We ran PBEsol on cadmium selenide (CdSe) in Fm3̄m, #225 and found that its formation energy is -0.46 eV/atom. In the lab, CdSe (P63mc) shows a formation enthalpy of -0.707 eV/atom (300 K).

When IrO2 in P42/mnm is calculated with r²SCAN, the formation energy is -0.95 eV/atom. Measurements on it find a formation enthalpy of -242 kJ/mol.

When LaAl₂Sb₂ in P3̄m1, #164 is calculated with r²SCAN, the formation energy is -0.40 eV/atom.

When Hf₃ZrN₄ in P6̄m2, #187 is calculated with optB88-vdW, the formation energy is -1.94 eV/atom.

We ran PBEsol on cubic cadmium sulphide in F4̄3m, #216 and found that its formation energy is -0.63 eV/atom. Measurements on it find a formation enthalpy of -147.6 kJ/mol, or -0.7651 eV/atom (powder, 298 K, oxide melt drop solution calorimetry).

We ran PET-OMAD-S (machine-learned potential) on δ′-niobium mononitride and found that its formation energy is -1.34 eV/atom. Experiment gives NbN (phase not stated) a formation enthalpy of -236.4 kJ/mol (298.15 K).

We ran PBEsol on LuAuSn in P6₃mc, #186 and found that its formation energy is -0.79 eV/atom.

We ran revTPSS on WNbCSi in Pmm2 (remark: doubtful: it includes the strain energy of another functional's geometry) and found that its formation energy is -0.12 eV/atom.

We ran MS2 on TiSiC2 in P3m1 (remark: doubtful: it includes the strain energy of another functional's geometry) and found that its formation energy is -0.09 eV/atom.

We ran PBE on WMoC₂ in Imm2, #44 and found that its formation energy is -0.21 eV/atom.

When antiperovskite Ni₃CdC is calculated with MACE-MPA-0 (machine-learned potential), the formation energy is 0.03 eV/atom.

We ran LDA on VZr2N3 in I4/mmm (remark: not the ground state; doubtful) and found that its formation energy is -1.83 eV/atom.

We ran r²SCAN on TiRuAl₂ in F4̄3m, #216 and found that its formation energy is -0.64 eV/atom.

We ran PBEsol on BeZnS₂ in P4̄m2, #115 and found that its formation energy is -0.93 eV/atom.

When KNaTe in P4/nmm, #129 is calculated with PET-OMAD-S (machine-learned potential), the formation energy is -0.98 eV/atom.

We ran PBEsol on LiBePS₄ in I4̄, #82 and found that its formation energy is -0.75 eV/atom.